Simulation summary

formula & space group & theory & remark & formation enthalpy [eV/atom] & expt. \\
\hline
SrEu2In4Sn & Cmcm & PBE+U & - & -0.5 & - \\
orthorhombic RuNiCoSi6 & Imm2 & PET-OMat-S (machine-learned potential) & - & -0.4 & - \\
Cu2GaAlO4 & P-3m1 & DFT (LDA) & - & -1.9 & - \\
Ru2Ni & P-62m & DFT-PBEsol & - & 0.1 & - \\
orthorhombic AlCuSe2 & Amm2 & DFT (LDA) & - & -0.4 & - \\
10H-ZnS & - & PET-OMat-S (machine-learned potential) & - & -0.8 & ZnS (zincblende, F-43m): formation enthalpy = -206 kJ/mol (298.15 K) \\
monoclinic Ge2SSe3 & C2 & DFT-PBE & - & -0.3 & - \\
orthorhombic Mg7S6Se & Imm2 & PET-OMat-S (machine-learned potential) & - & -1.4 & - \\
orthorhombic Zr2SiGeO8 & Imm2 & LAK & - & -2.9 & - \\
cubic In3Li & Pm-3m & SCAN & doubtful: it includes the strain energy of another functional's geometry & -0.2 & - \\
PbTiO3 & Amm2 & DFT (LDA) & - & -2.6 & PbTiO3 (P4mm): formation enthalpy = -1191 kJ/mol (single crystal, 298 K, Knudsen effusion mass spectrometry with DSC heat capacities) \\
tetragonal Al4CuPt & P4/mmm & rev-vdW-DF2 & - & -0.3 & - \\
trigonal Sr2GeTe3 & P-3m1 & DFT-PBE & - & -1.2 & - \\
orthorhombic Ni3YBa2O7 & Pmmm & PBE+U & - & -2.2 & - \\
rhombohedral InAgSSe & R3m & PBE+D3(BJ) & doubtful: it includes the strain energy of another functional's geometry & -0.4 & - \\
SnGe4Pb & C2 & SevenNet-l3i5 (machine-learned potential) & - & 0.2 & - \\
trigonal HgMg3STe3 & P3m1 & PET-OMat-S (machine-learned potential) & - & -0.8 & - \\
hexagonal Ag3YSi2 & P6/mmm & DFT (LDA) & doubtful: it includes the strain energy of another functional's geometry & -0.1 & - \\
orthorhombic Si2CO6 & C222 & RPBE+D3 & doubtful: it includes the strain energy of another functional's geometry & -1.9 & - \\
InNbO2S2 & Cmmm & DFT-PBE & - & -1.3 & - \\
tetragonal Ag2Y & I4/mmm & MACE-MPA-0 (machine-learned potential) & - & -0.3 & formation enthalpy = -79.8 kJ/mol, or -0.2757 eV/atom (high-temperature direct synthesis calorimetry) \\
Al5PAs2Sb2 & Cm & DFT-r2SCAN & doubtful: it includes the strain energy of another functional's geometry & -0.5 & - \\
Al7As6Sb & I-4m2 & DFT-PBEsol & - & -0.4 & - \\
hexagonal In3Ag & P6_3/mmc & DFT (LDA) & doubtful: it includes the strain energy of another functional's geometry & 0.1 & - \\
L12 TiPt3 & Pm-3m & DFT (LDA) & - & -0.9 & - \\
monoclinic Sn3GeO4 & Cm & MACE-MPA-0 (machine-learned potential) & doubtful: it includes the strain energy of another functional's geometry & -1.2 & - \\
hexagonal TlZnSc & P6_3/mmc & DFT-PBE & - & -0.2 & - \\
AlBAs2 & P3m1 & MACE-MPA-0 (machine-learned potential) & doubtful: it includes the strain energy of another functional's geometry & 0.2 & - \\
monoclinic Au7InO4 & C2/m & DFT-PBEsol & - & 0.0 & - \\
InGaS2 & P3m1 & PET-OMAD-S+D3(BJ) (machine-learned potential) & - & -0.6 & - \\
rhombohedral Al4PAs2Sb & R3m & DFT-PBEsol & - & -0.3 & - \\
CdSnSSe & P4/mmm & DFT-PBE & - & -0.4 & - \\